Computed values

## zirconium(III) nitride (ZrN) (Fm3̄m), external pressure of 10 GPa
PET-OMAD-S (machine-learned potential) results
average volume per atom: 11.3 Å3/atom
experiment: ZrN (Fm-3m) at ambient pressure: volume 11.99 Å³/atom (diffraction)

## zinc-blende gallium monoarsenide (F4̄3m), under biaxial strain of +3% in the (001) plane
PBE+D3(BJ) results
remark: without LO-TO splitting
highest Γ-point phonon frequency: 266 cm^-1
experiment: unstrained GaAs (F-43m): highest zone-centre phonon 269 cm⁻¹ (far-infrared ellipsometry)

## Pb₂ZrNbO₆ (Fm3̄m)
DFT-PBE results
unit cell dimension a: 8.255 Å
ρ_calc: 8.201 g/cc
nearest-neighbor distance averaged over all atoms: 2.209 Å
shortest bond length from Pb to its first coordination sphere: 2.919 Å
longest Pb bond length in the first coordination shell: 2.919 Å

## Fe₂Co₂PdNi₃ (Pmm2)
EAM (force field) results
VRH shear modulus G: 54.44 GPa
Hill Young's modulus EH: 145.9 GPa